Calculated properties

Within SevenNet-l3i5 (machine-learned potential), Hg2MgSeTe2 (I-4m2, #119) is found to have a shear modulus (VRH average) of 12.50 GPa, a Young's modulus (Voigt–Reuss–Hill average) of 33.63 GPa, a C11 of 58.15 GPa, a C12 of 20.96 GPa, a C13 of 31.18 GPa and a C33 of 43.40 GPa.

Within PET-OMat-S (machine-learned potential), ZrW2TaSi8 (C222) is found to have a mean atomic volume of 14.6 Å^3/atom.

Within PET-OMAD-S (machine-learned potential), a sheet of BiSbSeTe2 (+1.5% biaxial strain in its plane) is found to have a strain energy Es of 2.771 meV/atom and an average in-plane stress (tensile positive) of 0.946 N/m.

CoCuAl3 (I4mm, #107) (+2% equibiaxial strain in (001)) was studied in DFT (r2SCAN), where its average DOS within approximately ±0.2 eV of the Fermi level equals 0.386 states/eV per atom.

SrHfO3 (R3m, #160) was studied in DFT-PBEsol, where its mean atomic volume equals 13.8 Å^3/atom.

Within DFT-PBE, PbRe2O6 (R-3m) (+1.2% uniaxial strain along [0001]) is found to have an average DOS within approximately ±0.4 eV of the Fermi level of 0.411 states/eV per atom and a uniaxial stress σ (positive in tension) of 4.548 GPa.

Within DFT (r2SCAN), TaW6 (C2/m, #12) (-3.6% equibiaxial strain in (001)) is found to have a strain energy Es of 76.67 meV/atom and a mean in-plane stress σ∥ (positive = tensile) of -21.86 GPa.

Within DFT-PBE, tetragonal Sr3Ru2O7 ((100)-plane biaxial strain: -2.25%, cell clamped out of plane) is found to have a net spin moment of 0.32 μB per atom.

Within DFT (r2SCAN), a 2D slab of NbW3Se8 (same cell size and shape as NbW3S8) is found to have an E_vac − EF of 5.42 eV.

Li4CaB2O6 (Pnnm, #58) was studied in PBEsol+D3(BJ), where its electron band mass equals 0.60 m₀.

Within PBE0, Mg2ZnO3 (P-3m1, #164) ([0001] axis strained uniaxially by -1.2%) is found to have a calculated VBM–CBM gap of 5.48 eV.

GeSiAs2O (Cc) (-1.2% biaxial strain in the (100) plane) was studied in DFT-PBEsol, where its mh* (harmonic average over directions) equals 0.463 m₀, its strain energy Es equals 1.034 meV/atom and its mean in-plane stress σ∥ (positive = tensile) equals -0.627 GPa.

NbTaTi2Si4 (Pmmm) was studied in PET-OMAD-S (machine-learned potential), where its ΔEf equals -0.50 eV per atom.

GeSn2N4 (Pm) was studied in DFT-PBE, where its unit-cell parameter a equals 8.576 angstrom, its unit-cell parameter b equals 3.342 angstrom, its c equals 8.618 angstrom, its crystal density equals 5.632 g/cc, its mean nearest-neighbour distance equals 1.956 angstrom and its lattice parameter β (conventional cell) equals 119.1 °.

hexagonal BaTiO3 (P63/mmc, #194) was studied in SevenNet-0+D3(BJ) (machine-learned potential), where its mean atomic volume equals 13.3 Å^3/atom. Experimentally, it has a volume of 13.21 Å³/atom (296 K, diffraction).

Within DFT (r2SCAN), L10 NiCu (-0.8% equibiaxial strain in (001)) is found to have a min. optical phonon freq. at Γ (imag. as negative) of 194.8 1/cm.

Within MACE-MPA-0 (machine-learned potential), rutile-type NiF2 (-1.6% equibiaxial strain in (001)) is found to have a min. optical phonon freq. at Γ (imag. as negative) of -44.88 1/cm.

Within HSE06@PBE, Ga2SeS (P63mc, #186) ((0001)-plane biaxial strain: +1.5%, cell clamped out of plane) is found to have a calculated VBM–CBM gap of 1.67 eV.

Within AM05, SrHfSe3 (P4mm, #99) is found to have a calculated Eg (direct) of 0.961 eV.

CsSbF6 (R-3) was studied in GW (G0W0@PBE), where its calculated Eg (direct) equals 9.571 eV.

AlGa2PAs2 (Imm2, #44) was studied in DFT-PBE, where its ΔEf equals -0.42 eV per atom.

Ta5NbC6 (Pmmm, #47) was studied in DFT-PBE, where its ΔEf equals -0.66 eV per atom.

A sheet of SnBiSbSe4 was studied in DFT-PBEsol, where its in-plane ⟨Y2D⟩ equals 82.91 N/m.

Within SevenNet-0 (machine-learned potential), SnSi3O8 (C2/m, #12) (+0.5% equibiaxial strain in (100)) is found to have a strain energy Es of 0.670 meV/atom and a mean in-plane stress σ∥ (positive = tensile) of 2.388 GPa.